Within r²SCAN, Mn₂CaAs₂ (P2₁/m, #11) (remark: doubtful) is found to have a wavenumber of the lowest-lying optical phonon at the Brillouin zone centre (negative if imaginary) of 80.63 cm-1.
RbSrTlCl6 (P312) was studied in LDA (remark: doubtful: it includes the strain energy of another functional's geometry), where its formation energy from the elements equals -1.7 eV/atom.
Within PET-OMat-S (machine-learned potential), ordered InP₀.₂₅As₀.₅Sb₀.₂₅ (P4̄m2, #115) is found to have a formation energy from the elements of -0.2 eV/atom.
Within r2SCAN+D3(BJ)+SOC, Zr₅Ta₃ (P4/mmm, #123) is found to have a density of states N(E) averaged over approximately EF ± 0.2 eV of 1.588 states/eV per atom.
Within HSE, V₃Ti₃C₄Si₂ (P3m1, #156) (using the Ti₃Ta₃C₄Si₂ cell parameters) is found to have a density of states N(E) averaged over approximately EF ± 0.4 eV of 0.346 states/eV per atom.
Within r2SCAN+rVV10, PtCu₂Ir₂ (C2/m, #12) is found to have a density of states N(E) averaged over approximately EF ± 0.2 eV of 0.686 states/eV per atom.
HgK₂SiSe₄ (I4̄2m, #121) ([001] axis strained uniaxially by +2.4%) was studied in r²SCAN, where its unit-cell parameter a equals 7.995 angstrom, its c-axis length equals 7.023 angstrom, its ρ equals 4.608 g cm⁻³, its nearest-neighbor distance averaged over all atoms equals 2.620 angstrom, its shortest bond length from K to its first coordination sphere equals 3.335 angstrom and its longest K–neighbour distance in the first coordination sphere equals 3.997 angstrom.
Measurements on In0.6Al0.4P (alloy, P63mc) find a band gap of 2.23 eV (nanostructure, 300 K, photoluminescence). ordered In₀.₆Al₀.₄P (I4̄m2, #119) (+2% biaxial strain parallel to (001), zero out-of-plane strain) was studied in HSE, where its theoretical smallest valence-to-conduction band gap at the same k-point equals 1.944 eV.
Within rSCAN, AlB2-type zirconium boride (P6/mmm, #191) is found to have a density of states N(E) averaged over approximately EF ± 0.2 eV of 0.102 states/eV per atom.
HgPbBaO₂Br₂ (Cm, #8) was studied in r²SCAN (remark: doubtful), where its mh* (harmonic average over directions) equals 2.378 m_0.
Within GGA-PBEsol, CdBa₂H₆ (Fm3̄m, #225) (remark: without LO-TO splitting) is found to have a highest phonon wavenumber at q = 0 (without LO–TO splitting) of 1189 cm-1.
Within PET-OMAD-S (machine-learned potential), Cu₂RhAu (P4/mmm, #123) (remark: doubtful: it relaxed to a cell whose proportions differ from the given one's by over 8%) is found to have a formation energy from the elements of 0.1 eV/atom.
Within GGA-PBEsol, Al₂AgRu₂Ti (Cmmm, #65) is found to have a formation energy from the elements of -0.5 eV/atom.
Measurements on unstrained AlN (hexagonal, P63mc) find a density of 3.26 g/cm³ (theoretical). Within r²SCAN, AlN (aluminium nitride) (P4₂/mnm, #136) (-1% equibiaxial strain in (110)) is found to have a unit-cell parameter a of 5.271 angstrom, a c-axis length of 3.067 angstrom, a ρ of 3.195 g cm⁻³, a nearest-neighbor distance averaged over all atoms of 1.851 angstrom, a shortest bond length from N to its first coordination sphere of 1.847 angstrom and a longest N–neighbour distance in the first coordination sphere of 1.903 angstrom.
Ca₄PBiBr₂ (P2/m, #10) was studied in mBEEF, where its formation energy from the elements equals -1.6 eV/atom.
Al₅GaP₅As (Cm, #8) (+1% equibiaxial strain in (001)) was studied in GGA-PBEsol, where its wavenumber of the lowest-lying optical phonon at the Brillouin zone centre (negative if imaginary) equals 80.73 cm-1, its direction-averaged optical dielectric constant equals 8.948 and its directionally averaged long-wavelength refractive index equals 2.991.